First-principles data

With MACE-MPA-0 (machine-learned potential), we obtain for rhombohedral Y₃AlO₆ [R3̄, rhombohedral] a formation energy per atom of -3.41 eV/atom.
Calculations on anatase-type ZrO2 [I41/amd] with CHGNet 0.3.0 (machine-learned potential) yield a volume of 14.9 Å³/atom. When ZrO2 (P21/c) is measured, the volume is 11.73 Å³/atom (298 K, diffraction).
Calculations on rhombohedral RhNi [R3̄m, rhombohedral] with WC yield an electronic density of states near the Fermi level (within about 0.2 eV) of 1.665 states/eV per atom, an avg. Fermi velocity vF of 3.237 10⁵ m/s, a spin polarisation near the Fermi level of -24.60 % and a largest single-site spin moment (m_max) of 0.744 μB.
Calculations on trigonal Cd₃ZnSe₃Te [P3m1, trigonal] with DFT-PBEsol yield an effective mass of electrons of 0.06 m0.
Calculations on orthorhombic WSi₃O₈ [Pmm2, orthorhombic] with DFT (r2SCAN) (remark: doubtful: it includes the strain energy of another functional's geometry) yield a formation energy per atom of -2.46 eV/atom.
With DFT-PBE, we obtain for PbSi7C4Ge4 [P3m1] an electronic density of states near the Fermi level (within about 0.4 eV) of 0.248 states/eV per atom.
Calculations on tetragonal Gd₂Co₂Pb [P4/mbm, tetragonal] with PBE+U yield a total magnetic moment per atom of 2.51 Bohr magnetons per atom.
With r2SCAN+D3(BJ), we obtain for SnZnO2 [C2/m] an electronic density of states near the Fermi level (within about 0.2 eV) of 0.115 states/eV per atom.
With WC, we obtain for an ultrathin sheet of MoO₃ (-1% biaxial strain in its plane) an E_vac − E_CBM of 6.91 eV.
With DFT-PBEsol, we obtain for HfO2 [Pbca] a bulk elastic modulus of 195 GPa. In the lab, it shows a bulk modulus of 220 GPa (at room temperature, by x-ray diffraction under pressure).
Calculations on monoclinic Mg₈GdIn₄ [C2/m, monoclinic] with PBE+U yield a formation energy per atom of -0.11 eV/atom.
Calculations on hexagonal MoSeTe [P6̄m2, hexagonal] (P-6m2 order with 7% unlike pairs) with DFT (LDA) (remark: doubtful: it includes the strain energy of another functional's geometry) yield a formation energy per atom of -0.48 eV/atom.
Calculations on hexagonal Rb₃Sb (+2.4% biaxial strain in the (0001) plane) with rSCAN yield a computed lowest direct bandgap of 0.447 eV. In experiments on Rb3Sb (cubic, Li3Bi type, Fm-3m), the band gap is 1.0 eV (p-type).
With DFT (r2SCAN), we obtain for tetragonal Ba₂HfPbO₆ [P4/mmm, tetragonal] (-2.4% uniaxial strain along [001]) (remark: doubtful) a hole eff. mass (directional harmonic avg.) of 0.592 m0.
Calculations on GeSi2N4 [P21/m] (+0.8% biaxial strain in the (001) plane) with GFN1-xTB (tight binding) yield a hole eff. mass (directional harmonic avg.) of 2.039 m0, a strain energy per atom of 1.363 meV per atom and a half-trace of the in-plane stress tensor (compression negative) of 2.369 GPa.
Calculations on an ultrathin sheet of ZnCl₂ with hybrid DFT (HSE06) yield a computed lowest direct bandgap of 6.303 eV.